DFT results

Within HSE, Sr7HgTi12O32 (No. 8) is found to have a theoretical E_gap of 4.18 eV. triclinic bismuth tantalate was studied in HSE, where its theoretical E_gap equals 4.20 eV. Experimentally, it has a band gap of 3.06 eV (powder, UV-vis diffuse reflectance). Within r²SCAN, Pt8Ga7Sn8Te (No. 216) is found to have a theoretical E_gap of 0.00 eV. RuPt3 (No. 129) was studied in r²SCAN, where its theoretical E_gap equals 0.00 eV. LiZnAsO4 (No. 82) was studied in HSE, where its theoretical E_gap equals 5.23 eV. Ta24B6Te47S (Pm) (no spin) was studied in r²SCAN+rVV10, where its theoretical E_gap equals 0.00 eV. Ca3Ga2N4 (No. 15) was studied in DD-RSH-CAM with spin-orbit coupling, where its theoretical E_gap equals 3.54 eV. Within HSE, ZnInGaO4 (R3m) is found to have a theoretical E_gap of 3.05 eV. When ZnInGaO4 (R-3m) is measured, the band gap is 3.27 eV (powder, optical gap).